Computed values

HSE06 gives NbN (Pm3̄m, #221) a calculated band gap of 0.00 eV. In the lab, NbN (Fm-3m) shows a band gap of 0 eV (a metal, no gap). evGW@r2SCAN gives HfSH2 (Pmn21) (on the lattice of HfSeH2) a calculated band gap of 1.22 eV. GW (G0W0@HSE06) gives 4H-ZnS (at 5 GPa) a calculated band gap of 4.17 eV. As measured, ZnS (4H, P63mc) at ambient pressure has a band gap of 3.85 eV. HSE06+D3(BJ) gives In₃Ga₅Se₅S₃ (P3m1, #156) (+1.5% biaxial strain in the (0001) plane, other dimensions held) a calculated band gap of 1.36 eV.